Computed values

Within r²SCAN, Si5C (space group #44) is found to have a cell length a of 3.556 Å, a b of 10.82 Å, a lattice constant c of 5.096 Å, a mass density of 2.582 g/cc, an average distance from each atom to its closest neighbor of 2.063 Å and a mean nearest-neighbour (NN) separation for silicon of 2.094 Å.
Within r²SCAN, Sc4S (space group #166) is found to have a cell length a of 3.434 Å, a lattice constant c of 33.52 Å, a mass density of 3.083 g/cc and an average distance from each atom to its closest neighbor of 2.855 Å.
Within r²SCAN+D3(BJ), aluminum monotelluride (AlTe) (space group #160) is found to have a cell length a of 4.077 Å, a lattice constant c of 26.05 Å, a mass density of 4.106 g/cc, an average distance from each atom to its closest neighbor of 2.613 Å, a shortest Al–neighbor distance in the first coordination shell of 2.555 Å and a first-shell Al bond distance (max.) of 2.672 Å.
CaCuO2 (space group P4/mmm) (+0.75% uniaxial strain along [110]) was studied in r²SCAN, where its cell length a equals 3.844 Å, its lattice constant c equals 3.161 Å, its mass density equals 4.823 g/cc, its average distance from each atom to its closest neighbor equals 2.063 Å, its shortest O–neighbor distance in the first coordination shell equals 1.922 Å and its first-shell O bond distance (max.) equals 1.922 Å. In experiments on unstrained CaCuO2 (P4/mmm), a = 3.853, c = 3.177 Å (powder).
Within HSE06, HfSiC2 (space group #26) (biaxial ε∥ = -3.6%, (001) plane) is found to have a cell length a of 3.219 Å, a b of 5.940 Å, a lattice constant c of 5.140 Å, a mass density of 7.792 g/cc, an average distance from each atom to its closest neighbor of 1.924 Å and a shortest C–neighbor distance in the first coordination shell of 1.845 Å.
Within PBEsol, PbCdSnS3 (space group #156) is found to have a cell length a of 4.027 Å, a lattice constant c of 9.779 Å, a mass density of 6.462 g/cc and an average distance from each atom to its closest neighbor of 2.806 Å.
Within r²SCAN+rVV10, HfMo3Se2Te6 (space group #156) is found to have a cell length a of 3.565 Å, a lattice constant c of 27.76 Å, a mass density of 7.552 g/cc and an average distance from each atom to its closest neighbor of 2.697 Å.
Within r²SCAN+D3(BJ), SnPt2Se6 (space group #164) (at 8 GPa) is found to have a cell length a of 3.722 Å, a lattice constant c of 14.81 Å, a mass density of 9.185 g/cc, an average distance from each atom to its closest neighbor of 2.547 Å and an average nearest-neighbor distance at the 6-coordinate Sn site of 2.662 Å.
Within HSE06, BeCd4Se3Te2 (space group #44) (at 3 GPa) is found to have a cell length a of 4.184 Å, a b of 4.225 Å, a lattice constant c of 30.75 Å, a mass density of 5.809 g/cc, an average distance from each atom to its closest neighbor of 2.568 Å and a shortest Te–neighbor distance in the first coordination shell of 2.453 Å.
rhombohedral LaFeO3 (space group R-3c) (-3% uniaxial strain along [0001]) was studied in r²SCAN, where its cell length a equals 5.647 Å, its lattice constant c equals 13.04 Å, its mass density equals 6.716 g/cc, its average distance from each atom to its closest neighbor equals 2.084 Å, its shortest Fe–neighbor distance in the first coordination shell equals 2.003 Å and its first-shell Fe bond distance (max.) equals 2.003 Å. In experiments on unstrained LaFeO3 (orthorhombic, Pnma), the density is 6.63 g/cm³.
KNa2Sb (space group #225) was studied in PBEsol, where its cell length a equals 7.686 Å, its mass density equals 3.025 g/cc, its average distance from each atom to its closest neighbor equals 3.328 Å, its shortest Na–neighbor distance in the first coordination shell equals 3.328 Å and its first-shell Na bond distance (max.) equals 3.328 Å. Experimentally, KNa2Sb (Fm-3m) has a = 7.727 Å (X-ray diffraction).
magnesium oxide (MgO) (space group #136) (-1.5% uniaxial deformation along [110]) was studied in r²SCAN, where its cell length a equals 5.448 Å, its lattice constant c equals 3.287 Å, its mass density equals 2.745 g/cc, its average distance from each atom to its closest neighbor equals 1.946 Å, its shortest Mg–neighbor distance in the first coordination shell equals 1.942 Å and its first-shell Mg bond distance (max.) equals 1.988 Å. In experiments on unstrained MgO (magnesia, Fm-3m), the density is 3.58 g/cm³.
Within r²SCAN, Ca5Se4Te (space group #87) (biaxial ε∥ = -2%, (001) plane) is found to have a cell length a of 9.334 Å, a lattice constant c of 6.085 Å, a mass density of 4.033 g/cc, an average distance from each atom to its closest neighbor of 2.897 Å, a shortest Te–neighbor distance in the first coordination shell of 3.043 Å and a first-shell Te bond distance (max.) of 3.057 Å.
Pb2Sn4Se5Te (space group #156) was studied in r²SCAN, where its cell length a equals 4.327 Å, its lattice constant c equals 21.51 Å, its mass density equals 6.720 g/cc and its average distance from each atom to its closest neighbor equals 2.973 Å.
Within r²SCAN, AuGaTe2 (space group #122) is found to have a cell length a of 6.260 Å, a lattice constant c of 12.28 Å, a mass density of 7.206 g/cc and an average distance from each atom to its closest neighbor of 2.675 Å.
AuS (space group C2/m) (-2.25% biaxial strain in the (100) plane) was studied in HSE06+D3, where its cell length a equals 8.636 Å, its b equals 3.421 Å, its lattice constant c equals 6.165 Å, its mass density equals 8.544 g/cc, its average distance from each atom to its closest neighbor equals 2.304 Å and its shortest Au–neighbor distance in the first coordination shell equals 2.292 Å.